Mg3As2 (Ia-3): calculated and measured properties

Volume
- calculated, r²SCAN: 23.51 Å³/atom
- calculated, r²SCANh: 23.53 Å³/atom
- calculated, r²SCAN+rVV10: 23.44 Å³/atom
- lab: 23.43 Å³/atom (diffraction)

Formation energy
- calculated, r²SCAN+rVV10: -0.78 eV/atom
- calculated, r²SCANh: -0.818 eV/atom
- calculated, r²SCAN: -0.798 eV/atom
- lab: -421 kJ/mol, or -0.873 eV/atom (formation enthalpy, cubic)

Band gap
- calculated, r²SCAN: 1.85 eV
- calculated, r²SCAN+rVV10: 1.80 eV
- calculated, r²SCANh: 2.28 eV
- calculated, DD-RSH-CAM with spin-orbit coupling: 2.22 eV
- calculated, TASK: 2.60 eV
- calculated, G0W0 with spin-orbit coupling: 2.46 eV
- calculated, HSE06: 2.04 eV
- lab: 2.6 eV (cubic)